First-principles data

Heusler TaCo<sub>2</sub>Al, Cr-on-Al substitution, 1/8 substitution by r2SCAN+rVV10 -> DOS near E<sub>F</sub> (about ±0.4 eV) 0.262 states/eV per atom, near-E<sub>F</sub> spin polarization 96.84 %, M<sub>tot</sub> per cell 19 μ_B, largest local spin magnetic moment μ<sub>spin</sub> 2.725 μ_B
Mg3In (P63/mmc) by r2SCAN -> DOS near E<sub>F</sub> (about ±0.4 eV) 0.410 states/eV per atom
Sr<sub>2</sub>AgZn (No. 123) by HISS -> DOS near E<sub>F</sub> (about ±0.4 eV) 0.641 states/eV per atom
AuCu<sub>6</sub>In (No. 187), neutral Cu-site vacancy (site 2 of 2), 24-atom supercell by AM05 -> DOS near E<sub>F</sub> (about ±0.4 eV) 0.283 states/eV per atom
ZrTiSe<sub>3</sub>Te (No. 156), neutral Te on the Ti site, 54-atom supercell by HISS -> DOS near E<sub>F</sub> (about ±0.4 eV) 0.092 states/eV per atom
TiSi<sub>3</sub>TaC<sub>5</sub> (No. 156), N-on-C substitution (site 2 of 5), 1/20 substitution by LDA -> DOS near E<sub>F</sub> (about ±0.4 eV) 0.193 states/eV per atom
Pt2Si (I4/mmm), Zn substituting for Pt, 6.25% Zn by LDA -> DOS near E<sub>F</sub> (about ±0.4 eV) 0.328 states/eV per atom
Sc4AlN3 (P63/mmc), Si substituting for Al, 16.7% Si by HSE06 -> DOS near E<sub>F</sub> (about ±0.4 eV) 0.183 states/eV per atom
InGaS<sub>2</sub> (No. 140) by r2SCAN+SOC -> DOS near E<sub>F</sub> (about ±0.4 eV) 0.089 states/eV per atom
Fe<sub>3</sub>Ni<sub>4</sub>Ga (No. 69) by PBEsol -> DOS near E<sub>F</sub> (about ±0.4 eV) 0.835 states/eV per atom, near-E<sub>F</sub> spin polarization -44.48 %, largest local spin magnetic moment μ<sub>spin</sub> 2.551 μ_B
CoAuCuSn<sub>3</sub> (No. 164) by LDA -> DOS near E<sub>F</sub> (about ±0.4 eV) 0.520 states/eV per atom
Nb<sub>4</sub>ZnSnC<sub>2</sub> (No. 187), neutral Sn on the Nb site (site 1 of 2), 32-atom supercell by PBEsol -> DOS near E<sub>F</sub> (about ±0.4 eV) 0.507 states/eV per atom
Sc<sub>6</sub>PtSe<sub>5</sub> (No. 12), neutral Se-site vacancy (site 3 of 3), 36-atom supercell by PBEsol -> DOS near E<sub>F</sub> (about ±0.4 eV) 0.549 states/eV per atom
La<sub>4</sub>Ti<sub>2</sub>Zn<sub>2</sub>Bi<sub>3</sub>AsO<sub>4</sub> (No. 42) by HSE06 -> DOS near E<sub>F</sub> (about ±0.4 eV) 0.378 states/eV per atom
MgLa<sub>2</sub>Au<sub>3</sub>Ga<sub>4</sub> (No. 115), neutral La-site vacancy, 30-atom supercell by PBEsol -> DOS near E<sub>F</sub> (about ±0.4 eV) 0.528 states/eV per atom
La<sub>2</sub>NiGa<sub>8</sub> (No. 65), Si-on-Ga substitution (site 2 of 3), 1/24 substitution by PBEsol -> DOS near E<sub>F</sub> (about ±0.4 eV) 0.438 states/eV per atom
Ca<sub>3</sub>Zn (No. 63), neutral native Zn interstitial, 24-atom supercell by HSE06 -> DOS near E<sub>F</sub> (about ±0.4 eV) 0.763 states/eV per atom
TaSn2 (Fddd) by optPBE-vdW -> DOS near E<sub>F</sub> (about ±0.4 eV) 0.519 states/eV per atom
LaYP<sub>2</sub> (No. 123) by HSE06 -> DOS near E<sub>F</sub> (about ±0.4 eV) 0.055 states/eV per atom
MoN (No. 156), Ir-on-Mo substitution, 1/18 substitution by r2SCAN -> DOS near E<sub>F</sub> (about ±0.4 eV) 0.487 states/eV per atom
Sc<sub>2</sub>PtSn (No. 11), neutral Pt-site vacancy, 32-atom supercell by HSE12s -> DOS near E<sub>F</sub> (about ±0.4 eV) 0.339 states/eV per atom
C15 NbCr2 (Fd-3m), Fe substituting for Cr, 1 in 16 by BLYP -> DOS near E<sub>F</sub> (about ±0.4 eV) 1.250 states/eV per atom
Y<sub>2</sub>ZrZn<sub>3</sub> (No. 164), neutral Zr on the Zn site (8-fold site), 36-atom supercell by r2SCAN -> DOS near E<sub>F</sub> (about ±0.4 eV) 0.839 states/eV per atom
Y4ScSe4 (I4/m) by r2SCAN -> DOS near E<sub>F</sub> (about ±0.4 eV) 0.633 states/eV per atom
Ti<sub>4</sub>SnSiN<sub>2</sub> (No. 187), neutral Sn on the Ti site (site 2 of 2), 32-atom supercell by optPBE-vdW -> DOS near E<sub>F</sub> (about ±0.4 eV) 0.590 states/eV per atom
Ba2SrTaO6 (P21/c) by HSE06 -> DOS near E<sub>F</sub> (about ±0.4 eV) 0.618 states/eV per atom
Nb<sub>5</sub>Au<sub>2</sub> (No. 139), neutral O interstitial, 35-atom supercell by vdW-DF2 -> DOS near E<sub>F</sub> (about ±0.4 eV) 0.850 states/eV per atom
FeAlSi (No. 107), Ni-on-Al substitution, 1/9 substitution by r2SCAN -> DOS near E<sub>F</sub> (about ±0.4 eV) 0.191 states/eV per atom, near-E<sub>F</sub> spin polarization 41.34 %, M<sub>tot</sub> per cell 6.001 μ_B, largest local spin magnetic moment μ<sub>spin</sub> 1.014 μ_B
Ba2Al7Ge (P-4m2), neutral Al vacancy (site 4 of 5), 40-atom cell by r2SCAN -> DOS near E<sub>F</sub> (about ±0.4 eV) 0.297 states/eV per atom
Zr<sub>5</sub>Te<sub>4</sub> (No. 87) by vdW-DF3-opt2 -> DOS near E<sub>F</sub> (about ±0.4 eV) 0.693 states/eV per atom
Co<sub>3</sub>Pt<sub>13</sub> (No. 38), neutral Pt on the Co site (next to 2 Co and 10 Pt), 32-atom supercell by PBEsol -> DOS near E<sub>F</sub> (about ±0.4 eV) 1.395 states/eV per atom, near-E<sub>F</sub> spin polarization -26.89 %, M<sub>tot</sub> per cell 17.7 μ_B, largest local spin magnetic moment μ<sub>spin</sub> 2.110 μ_B
hcp Ni by PBEsol -> DOS near E<sub>F</sub> (about ±0.4 eV) 1.622 states/eV per atom, near-E<sub>F</sub> spin polarization -71.66 %, largest local spin magnetic moment μ<sub>spin</sub> 0.673 μ_B [experimental value: Ni (Fm-3m): ordered moment = 0.62 μB (for Ni, neutron scattering)]